Computed values

According to r2SCAN0, lead chlorapatite (Pb5(PO4)3Cl) has a computed band gap of 5.62 eV.
At the B3LYP level, matlockite-type BaClF shows a computed band gap of 7.24 eV.
At the revTPSS level, Bi4Si3O12 (I-43d) shows a K0 of 62 GPa.
According to AM05, hcp Hf (P63/mmc) has a K0 of 114 GPa. Experiment gives it a bulk modulus of 110 GPa (hexagonal).
According to vdW-DF2, Ag5SbS4 (Cmc21) has an average volume per atom of 25.2 Å³/atom. When it is measured, the volume is 20.87 Å³/atom (diffraction).
At the HSE06 level, orthorhombic perovskite NaMnF3 shows a computed band gap of 4.92 eV.
According to RPA, Li2SiO3 (Cmc21) (geometry: r2SCAN) has an E_f of -2.79 eV atom⁻¹. In the lab, Li2SiO3 (Cmc21) shows a formation enthalpy of -390 kcal/mol (298 K, crystalline, from the elements).
According to PBE+D3, SrMn2As2 (P-3m1) has a unit-cell edge length a of 4.151 Å and a c lattice constant of 7.183 Å. Experiment gives it a = 4.29, c = 7.24 Å (trigonal, corrugated honeycomb Mn layers, single crystal, 5 K, single-crystal neutron diffraction).
At the r2SCAN0 level, potassium iodide (KI) (Fm-3m) shows an ε(0) of 5.0. When it is measured, the static permittivity is 4.94 (NaCl structure).
At the r2SCAN+D4 level, σ-Ta2Al (P42/mnm) shows an E_f of -0.30 eV atom⁻¹. As measured, Ta2Al (P42/mnm) has a formation enthalpy of -34.2 kJ/mol (298 K, Knudsen effusion mass spectrometry).
At the r2SCAN+D4 level, delta-Ni2Si shows an E_f of -0.56 eV atom⁻¹. Experiment gives it a formation enthalpy of -132 kJ/mol (anti-PbCl2 type, low-temperature form, 298 K).
According to optB88-vdW, MnSn2 (I4/mcm) (remark: in its own antiferromagnetic order) has a magnetic moment per atom of 0.00 μB/atom.